According to EAM (force field), Fe2Co3Pt3 in P-4m2 (remark: without LO-TO splitting) has a top zone-centre optical mode of 259 cm⁻¹.

At the DFT (PBEsol) level, GdRhIn5 in P4/mmm shows a magnetic moment of 0.98 μB/atom.

According to PBEsol0, WZ gallium monoarsenide has a computed minimum direct band gap of 1.792 eV. In experiments on GaAs (zincblende, F-43m), the band gap is 1.42 eV (300 K, spectroscopic ellipsometry).

According to vdW-DF-cx, SnGeSi3 in No. 8 has a CBM effective mass of 0.23 m_e.

According to EAM (force field), MgPd6Au in No. 123 (biaxial ε_∥ = +4.5%, (110) plane) has a volume per atom of 16.5 Å³/atom.

At the DFT (PBE) level, TiVO4 in No. 65 (biaxial ε_∥ = +1%, (001) plane) shows a spin polarization ratio near the Fermi energy of 99.45 %, a highest spin moment of any atom of 0.963 μ_B, a strain energy per atom of 1.948 meV/atom and a ⟨σ_∥⟩ (tension positive) of 3.321 GPa.

At the PW91 level, Ta3Si5Ge8 in No. 25 shows a volume per atom of 22.9 Å³/atom.

At the DFT (PBEsol) level, Ba2SnTiO6 in Amm2 (+1% uniaxial strain along [001]) shows a unit-cell parameter a of 8.012 Å, a lattice constant b of 5.764 Å, a c-axis lattice parameter of 5.850 Å, a mass per unit volume of 6.603 g cm⁻³, a mean nearest-neighbour (NN) spacing of 2.118 Å and a minimum distance from Sn to its nearest neighbors of 2.049 Å.